Compound & Symmetry & Case & Functional & Remark & Result & measured \\
\hline
MgZn$_3$O$_4$ (magnesium zinc oxide) & I-42m, No. 121 & -0.5% uniaxial strain along [100] & DFT-HSE06 & - & calculated energy gap 3.04 eV & Mg0.25Zn0.75O (alloy, wurtzite, P63mc): band gap = 3.8 eV (film, 300 K, optical absorption) \\
intermetallic ScIrCoIn & F-43m, No. 216 & - & DFT-r2SCAN & without LO-TO splitting & highest Γ-point phonon frequency 257 1/cm & - \\
Mg$_2$Cd$_4$Se$_3$STe$_2$ & P1, No. 1 & - & PET-OMAD-S (machine-learned potential) & - & G$_{Hill}$ 13.47 GPa; Hill Young's modulus E$_H$ 36.83 GPa; maximum zone-centre phonon frequency ω$_{max}$ of the modelled cell 320.7 1/cm; ΔH$_{mix}$ relative to MgCd$_2$S$_2$Te (Imm2) and MgCd$_2$Se$_2$Te (Imm2) 1.054 meV atom⁻¹; Poisson's ratio from the Hill-averaged bulk and shear moduli 0.367; polycrystalline longitudinal sound velocity 3.618 km s⁻¹ & - \\
Ti$_2$V$_2$C$_3$ (titanium vanadium carbide) & I4/mmm, No. 139 & - & LAK & doubtful: it includes the strain energy of another functional's geometry & formation energy -0.66 eV atom⁻¹ & - \\